Simulation summary

(NO2)PtF6 [Cmmm, #65] by optB86b-vdW (remark: the magnetic order is undecided) → largest atomic moment 0.36 μB, magnetisation 0.09 T, lead of parallel spins over the best other order 4 meV per magnetic atom
V3Si [P42/n] by DFT-r2SCAN → largest atomic moment 0.52 μB, magnetisation 0.00 T, size of the spin polarisation at Fermi level 0.00 %, lead of parallel spins over the best other order -11 meV per magnetic atom
Ni5Ge [P4/mmm, #123] by DFT-r2SCAN (remark: the magnetic order is undecided) → largest atomic moment 0.97 μB, magnetisation 0.37 T, size of the spin polarisation at Fermi level 76 %, lead of parallel spins over the best other order 2 meV per magnetic atom
BaCuV2O7 [Pnma, #62] by r2SCAN+U (remark: the magnetic order is undecided) → largest atomic moment 0.73 μB, magnetisation 0.07 T, lead of parallel spins over the best other order 0.0 meV per magnetic atom
Cr3Rh7 [C2/m] by DFT-r2SCAN → largest atomic moment 2.78 μB, magnetisation 0.00 T, size of the spin polarisation at Fermi level 0.00 %, lead of parallel spins over the best other order -77 meV per magnetic atom
Na3Nb4O12 [P1, #1] by DFT-r2SCAN → largest atomic moment 0.64 μB, magnetisation 0.00 T, lead of parallel spins over the best other order -4 meV per magnetic atom
ScFe2B2 [Cmmm, #65] by DFT-r2SCAN → largest atomic moment 1.77 μB, magnetisation 0.00 T, size of the spin polarisation at Fermi level 0.00 %, lead of parallel spins over the best other order -41 meV per magnetic atom
MnGe2Te4 [R-3m] by DFT-r2SCAN → largest atomic moment 3.93 μB, magnetisation 0.00 T, size of the spin polarisation at Fermi level 0.00 %, lead of parallel spins over the best other order -6 meV per magnetic atom
RbCuMnS2 [Cmme, #67] by DFT-r2SCAN → largest atomic moment 3.90 μB, magnetisation 0.00 T, lead of parallel spins over the best other order -303 meV per magnetic atom
Cu2Sb-type MnAlGe by DFT-r2SCAN → largest atomic moment 2.56 μB, magnetisation 0.62 T, lead of parallel spins over the best other order 25 meV per magnetic atom [measured: ordered moment 1.4 μB (powder, for Mn, neutron diffraction), saturation magnetisation 0.36 T]
NaBa3PdO6 [R-3c, #167] by DFT-r2SCAN → largest atomic moment 0.27 μB, magnetisation 0.07 T, size of the spin polarisation at Fermi level 98 %, lead of parallel spins over the best other order 18 meV per magnetic atom
BaMnPF [P4/nmm, #129] by DFT-r2SCAN → largest atomic moment 3.85 μB, magnetisation 0.00 T, lead of parallel spins over the best other order -499 meV per magnetic atom
ZnMnSnO4 [P4122, #91] by r2SCAN+U → largest atomic moment 4.08 μB, magnetisation 0.00 T, lead of parallel spins over the best other order -15 meV per magnetic atom
Ca2FeIrO6 [P21/c, #14] by DFT-r2SCAN → largest atomic moment 3.74 μB, magnetisation 0.00 T, lead of parallel spins over the best other order -25 meV per magnetic atom
Cu3RuO6 [R-3, #148] by DFT-r2SCAN → largest atomic moment 1.20 μB, magnetisation 0.12 T, size of the spin polarisation at Fermi level 93 %, lead of parallel spins over the best other order 33 meV per magnetic atom
ErFe2Al [P63/mmc, #194] by DFT-r2SCAN (remark: 4f moments left out) → largest atomic moment 2.44 μB, magnetisation 0.00 T, size of the spin polarisation at Fermi level 0.00 %, lead of parallel spins over the best other order -22 meV per magnetic atom
ScMn2Al5 [I4/mmm] by DFT-r2SCAN → largest atomic moment 3.09 μB, magnetisation 0.00 T, size of the spin polarisation at Fermi level 0.00 %, lead of parallel spins over the best other order -12 meV per magnetic atom
AlV3O6 [C2, #5] by r2SCAN+U (remark: the magnetic order is undecided) → largest atomic moment 1.65 μB, magnetisation 0.22 T, lead of parallel spins over the best other order -44 meV per magnetic atom
Mg2MoO4 [P4122, #91] by r2SCAN+U → largest atomic moment 1.08 μB, magnetisation 0.00 T, lead of parallel spins over the best other order -44 meV per magnetic atom
Ba3AlO5 [Pnma, #62] by DFT-r2SCAN → largest atomic moment 0.82 μB, magnetisation 0.00 T, lead of parallel spins over the best other order -1 meV per magnetic atom
ScIrO4 [P2/c] by DFT-r2SCAN → largest atomic moment 0.70 μB, magnetisation 0.00 T, size of the spin polarisation at Fermi level 0.00 %, lead of parallel spins over the best other order -25 meV per magnetic atom
LiInCr4S8 [F-43m, #216] by DFT-r2SCAN → largest atomic moment 2.78 μB, magnetisation 0.53 T, lead of parallel spins over the best other order 6 meV per magnetic atom
LiRuO2 [Pnnm, #58] by DFT-r2SCAN → largest atomic moment 0.10 μB, magnetisation 0.06 T, size of the spin polarisation at Fermi level 5 %
FeIr5 [Cmmm, #65] by DFT-r2SCAN → largest atomic moment 3.23 μB, magnetisation 0.00 T, size of the spin polarisation at Fermi level 0.00 %, lead of parallel spins over the best other order -33 meV per magnetic atom
1T-Li2NiO2 by DFT-HSE06 (remark: the magnetic order is undecided) → largest atomic moment 1.70 μB, magnetisation 0.00 T, lead of parallel spins over the best other order -1 meV per magnetic atom
Rb17Fe5O16 [Cm, #8] by r2SCAN+U (remark: the magnetic order is undecided) → largest atomic moment 3.70 μB, magnetisation 0.07 T, lead of parallel spins over the best other order -109 meV per magnetic atom
Ti3Co4Cu [R-3m, #166] by DFT-r2SCAN → largest atomic moment 1.19 μB, magnetisation 0.00 T, size of the spin polarisation at Fermi level 0.00 %, lead of parallel spins over the best other order -27 meV per magnetic atom
TmMoO4 [C2/c, #15] by DFT-r2SCAN (remark: 4f moments left out) → largest atomic moment 0.46 μB, magnetisation 0.00 T, lead of parallel spins over the best other order -2 meV per magnetic atom
Zr6CoGa2 [P-62m] by DFT-r2SCAN (remark: the magnetic order is undecided) → largest atomic moment 0.11 μB, magnetisation 0.08 T, size of the spin polarisation at Fermi level 10 %, lead of parallel spins over the best other order 2 meV per magnetic atom
ZrNi3Ga2 [P6/mmm, #191] by DFT-r2SCAN → largest atomic moment 0.18 μB, magnetisation 0.03 T, size of the spin polarisation at Fermi level 2 %, lead of parallel spins over the best other order 20 meV per magnetic atom
Ag2NiGeO4 [P2/m, #10] by r2SCAN+U → largest atomic moment 1.68 μB, magnetisation 0.00 T, lead of parallel spins over the best other order -6 meV per magnetic atom
YCo2GaC [Cmcm, #63] by DFT-r2SCAN → largest atomic moment 0.66 μB, magnetisation 0.00 T, size of the spin polarisation at Fermi level 0.00 %, lead of parallel spins over the best other order -8 meV per magnetic atom